DFT results

With r2SCAN meta-GGA, we obtain for NaO3P (No. 88) a volume of 12.7 Å³ per atom. Measurements on NaO3P (P21/c) find a volume of 13.12 Å³/atom (diffraction).
Calculations on RaBe2As2 (Pnma) with r2SCAN meta-GGA yield a density of 6.32 g/cm³, an energy above competing phases of 102 meV/atom and a cohesive energy of 3.57 eV/atom.
With BEEF-vdW, on RPBE's structures, we obtain for a (10-1)-oriented surface of B2Pd3Pt (No. 6) (slab: large) an adsorption energy of H by BEEF-vdW of -0.01 eV, an adsorption energy of S by BEEF-vdW of -0.89 eV and an adsorption energy of H less that of S by BEEF-vdW of 0.88 eV.
With HSE06 hybrid DFT, we obtain for AgCsF6Ge (No. 216) a volume of 18.5 Å³ per atom.
Calculations on Cd2Zn2Te3Se (C2) with r2SCAN+rVV10 yield an energy of formation of -0.58 eV per atom.
With r2SCAN meta-GGA, we obtain for half-Heusler BiCuMg a shear modulus of 34 GPa and a Young's modulus of 87 GPa.
Calculations on Ni11O12 (No. 5) with r2SCAN+U yield a largest atomic moment of 1.67 μB, a magnetisation of 0.22 T and a lead of parallel spins over the best other order of -45.5 meV per magnetic atom.
With r2SCAN+U, we obtain for Fe5MgO9 (No. 14) an energy of formation of -1.79 eV per atom.